Simulation summary

We ran r²SCAN on La<sub>2</sub>NiAuZn (space group P2<sub>1</sub>/m) and found that its mean Bader basin volume (La) is 23.5 Å³, its mean Bader basin volume (Ni) is 18.9 Å³, its mean Bader basin volume (Au) is 31.0 Å³ and its mean Bader basin volume (Zn) is 18.0 Å³. We ran r²SCAN on Co<sub>3</sub>Ni<sub>4</sub>Ir (space group C2/m) and found that its electrons per atom (filled shells, Co 3d) is 7.7, its band centre from the Fermi level (filled shells, Co 3d) is -2.87 eV, its electrons per atom (filled shells, Ni 3d) is 8.8, its band centre from the Fermi level (filled shells, Ni 3d) is -2.35 eV, its electrons per atom (filled shells, Ir 5d) is 8.0 and its band centre from the Fermi level (filled shells, Ir 5d) is -3.90 eV. We ran r²SCAN+U+rVV10 on KLiMnBr<sub>4</sub> (space group P2<sub>1</sub>/m) and found that its mean Bader charge (K) is 0.86 e, its mean Bader charge (Li) is 0.90 e, its mean Bader charge (Mn) is 1.30 e and its mean Bader charge (Br) is -0.77 e. When MgBeSi<sub>2</sub>As<sub>4</sub> (space group I-4) is calculated with r²SCAN, the hole mass (in the ab plane) is 0.54 m_e and the hole mass (along c) is 0.49 m_e. Experiment gives CH3N4NaO2 (P21/c) a volume of 10.17 Å³/atom (298 K, diffraction). We ran r²SCAN+rVV10 on CH<sub>3</sub>N<sub>4</sub>NaO<sub>2</sub> (space group P2<sub>1</sub>/c) and found that its volume is 10 Å³/atom. When CsCoCrF<sub>6</sub> (space group C2/m) is calculated with r²SCAN+U shifted to the HSE06 gap, the onset of direct absorption at 1 per μm is 3.90 eV, the calculated onset above band gap is 0.23 eV, the onset of direct absorption at 10 per μm is 7.17 eV, the direct absorption at 589 nm is 0.00 per μm and the efficiency of an ideal solar cell 0.5 μm thick by direct absorption is 0.2 %. When ZrTaGa2 (space group Pnma) is calculated with r²SCAN, the states at the Fermi level is 0.41 per eV per atom. When CsH<sub>3</sub>PO<sub>3</sub>F (space group P2<sub>1</sub>/c) is calculated with r²SCAN+rVV10, the elastic constant (C44) is 15.1 GPa, the elastic constant (C55) is 11.2 GPa, the elastic constant (C66) is 9.4 GPa, the elastic constant (C15) is 5.3 GPa, the elastic constant (C25) is 1.9 GPa and the elastic constant (C35) is 5.9 GPa. We ran r²SCAN on FrCa<sub>2</sub>Ta<sub>3</sub>O<sub>10</sub> (space group P4/mmm) and found that its mean Bader basin volume (Fr) is 37.3 Å³, its mean Bader basin volume (Ca) is 12.4 Å³, its mean Bader basin volume (Ta) is 9.2 Å³ and its mean Bader basin volume (O) is 14.7 Å³. When Ni<sub>21</sub>In<sub>2</sub>P<sub>6</sub> (space group Fm-3m) is calculated with r²SCAN, the states at the Fermi level is 0.39 per eV per atom. We ran r²SCAN on VPd<sub>2</sub>Au<sub>6</sub> (space group C2/m) and found that its nearest neighbours (V–Au) is 2.79 Å, its nearest neighbours (Pd–Au) is 2.80 Å and its nearest neighbours (Au–Au) is 2.84 Å. When GaNb2Te4 (space group C2/m) is calculated with r²SCAN+rVV10, the permittivity at 633 nm (ε1) is 13 and the permittivity at 633 nm (ε2) is 9.6. When Na<sub>2</sub>PtSe<sub>2</sub> (space group Cmc2<sub>1</sub>) is calculated with r²SCAN, the elastic constant (C11) is 124 GPa, the elastic constant (C12) is 23.8 GPa, the elastic constant (C13) is 20.4 GPa, the elastic constant (C22) is 49.7 GPa, the elastic constant (C23) is 24.7 GPa and the elastic constant (C33) is 47.2 GPa. When CsLiIn2Cl8 (space group R-3) is calculated with r²SCAN+rVV10 shifted to the HSE06 gap, the onset of direct absorption at 1 per μm is 5.01 eV, the calculated onset above band gap is 0.01 eV, the onset of direct absorption at 10 per μm is 5.42 eV, the direct absorption at 589 nm is 0.00 per μm and the efficiency of an ideal solar cell 0.5 μm thick by direct absorption is 0.0 %. When YScTe<sub>2</sub> (space group P-3m1) is calculated with r²SCAN+rVV10, the unscreened plasma energy of free electrons is 3.23 eV, the least unscreened plasma energy over polarisations is 2.90 eV, the lowest plasmon is 16.54 eV, the plasmonic quality −ε1/ε2 at 633 nm is 0.15, the sunlight absorbed by an opaque piece is 58 % and the daylight through a 10 nm film is 64 %. We ran r²SCAN on Sr(AsF<sub>6</sub>)<sub>2</sub> (strontium hexafluoroarsenate) (space group Pm-3m) and found that its calculated band gap is 5.8 eV. We ran r²SCAN on Ag4Au3Ga (space group Immm) and found that its interband ε2 (0.5 eV) is 82, its interband ε2 (0.75 eV) is 41, its interband ε2 (1 eV) is 20, its interband ε2 (1.25 eV) is 18, its interband ε2 (1.5 eV) is 13 and its interband ε2 (2 eV) is 4.7. When Ba<sub>2</sub>ZnSn<sub>2</sub> (space group C2/m) is calculated with r²SCAN, the mean Bader basin volume (Ba) is 30.6 Å³, the mean Bader basin volume (Zn) is 23.6 Å³ and the mean Bader basin volume (Sn) is 40.8 Å³. We ran r²SCAN on La<sub>2</sub>Pt<sub>4</sub>AgAs<sub>3</sub> (space group P-4m2) and found that its permittivity at 633 nm (ε1) is 5.7 and its permittivity at 633 nm (ε2) is 15. When Ca8CuZn2 (space group C2/m) is calculated with r²SCAN, the bulk modulus is 24 GPa. We ran r²SCAN on Rb2NpTa3O12 (space group R-3m) and found that its formation energy is -2.9 eV/atom. When Mn<sub>5</sub>Ni<sub>8</sub>Sn<sub>3</sub> (space group R-3m) is calculated with r²SCAN, the states at the Fermi level is 0.56 per eV per atom. We ran r²SCAN on Sc<sub>6</sub>Mg<sub>2</sub>O (space group Fm-3m) and found that its site moments (Sc) is 0.09 μB. We ran r²SCAN on MnGa<sub>2</sub>S<sub>4</sub> (manganese thiogallate) (space group Pm) and found that its hole mass (along b) is 0.42 m_e, its hole mass (at 2° from the normal to the bc plane) is 5.3 m_e and its hole mass (at 2° from c) is 11 m_e. We ran r²SCAN on BiCuGe2O6 (space group C2/c) and found that its quadrupole coupling size (Cu) is 49.3 MHz, its highest NQR line (Cu) is 24.8 MHz, its field gradient Vzz (Ge) is -6.39 ×10²¹ V/m², its field gradient's asymmetry (Ge) is 0.76, its quadrupole coupling size (Ge) is 30.3 MHz and its highest NQR line (Ge) is 4.80 MHz. When SrBe<sub>2</sub>Si<sub>2</sub>O<sub>7</sub> (space group Pmn2<sub>1</sub>) is calculated with r²SCAN, the volume is 11 Å³/atom. When Pd<sub>6</sub>Cu<sub>3</sub>Sn (space group P2<sub>1</sub>/m) is calculated with r²SCAN, the mean Bader basin volume (Pd) is 15.9 Å³, the mean Bader basin volume (Cu) is 11.3 Å³ and the mean Bader basin volume (Sn) is 15.3 Å³. When NbFe<sub>4</sub>Sn (space group F-43m) is calculated with r²SCAN, the nearest neighbours (Fe–Fe) is 2.46 Å, the nearest neighbours (Fe–Sn) is 2.89 Å and the nearest neighbours (Nb–Fe) is 2.89 Å. When In<sub>2</sub>AsSe (space group P4/mmm) is calculated with r²SCAN, the unscreened plasma energy of free electrons is 6.03 eV, the least unscreened plasma energy over polarisations is 5.93 eV, the lowest plasmon is 14.71 eV, the sunlight absorbed by an opaque piece is 47 %, the daylight through a 10 nm film is 31 % and the width of hyperbolic range is 0.00 eV. We ran r²SCAN on La<sub>3</sub>Pd<sub>4</sub>Cu<sub>2</sub> (space group C2/m) and found that its mean Bader charge (La) is 1.58 e, its mean Bader charge (Pd) is -0.99 e and its mean Bader charge (Cu) is -0.39 e. When K<sub>2</sub>Np<sub>2</sub>VS<sub>6</sub> (space group C2/m) is calculated with r²SCAN+rVV10, the mean Bader charge (K) is 0.82 e, the mean Bader charge (Np) is 2.00 e, the mean Bader charge (V) is 1.41 e and the mean Bader charge (S) is -1.18 e. When Y3Pd3In2Sn (space group Amm2) is calculated with r²SCAN, the absorption of a small sphere in water (400 to 700 nm) is 15 μm²/μm³ and the absorption of a small sphere in water (700 to 1350 nm) is 5.1 μm²/μm³.